Compound	Symmetry	System	Functional	Result	measured
LiBaBr3	P21/m, no. 11	-	r2SCAN	theoretical density 4.17 g/cc; energy above the convex hull of competing phases 41 meV/atom; cohesive energy per atom 3.71 eV atom⁻¹	-
Ti2Ni5Pt	Cmcm	-	r2SCAN	theoretical density 10.04 g/cc; energy above the convex hull of competing phases 10 meV/atom; cohesive energy per atom 5.35 eV atom⁻¹; density of states at the Fermi energy 0.15 per eV per atom	-
B2O3	Aea2, no. 41	-	a learned potential, on a structure that the potential relaxed and DFT didn't	mean atomic volume of the structure optimised with a machine-learned potential and not with DFT 10.27 Å^3/atom; formation energy from a machine-learning potential on its own relaxed structure without DFT relaxation -2.633 eV atom⁻¹; MLIP energy above competing phases (MLIP-relaxed structure, no DFT relaxation) 53 meV/atom	B2O3 (P3121): volume 9.05 Å³/atom (diffraction); B2O3 (phase not stated): formation enthalpy -302 kcal/mol (298 K, crystalline)
LaTaO4	Cmc21	-	r2SCAN+rVV10	calculated smallest direct band-gap energy E_g,dir 3.87 eV	-
K2NiAs2	Cmcm, no. 63	-	HSE06	calculated band-gap energy 1.7 eV	-
MnO2	P2/m, no. 10	-	PBE	net magnetic moment μ 0.0 μB/atom	-
RbMnGa2O5	Ama2	-	r2SCAN+U	theoretical density 4.31 g/cc; energy above the convex hull of competing phases 111 meV/atom	-
LiMn(SO4)F	P-1	-	r2SCAN	average volume per atom 12 Å^3/atom	-
HfTa4Ge3B	P-31m, no. 162	non-spin-polarized	PBE	calculated band-gap energy 0.0 eV	-
KScH2As2O8	C2/c, no. 15	-	r2SCAN+rVV10	theoretical density 3.20 g/cc; energy above the convex hull of competing phases 1 meV/atom; cohesive energy per atom 4.71 eV atom⁻¹	-
trigonal Li2ZrF6	-	-	HSE06	net magnetic moment μ 0.0 μB/atom	-
NaLaS2	P63/mmc	-	r2SCAN+rVV10	calculated band-gap energy 2.6 eV	-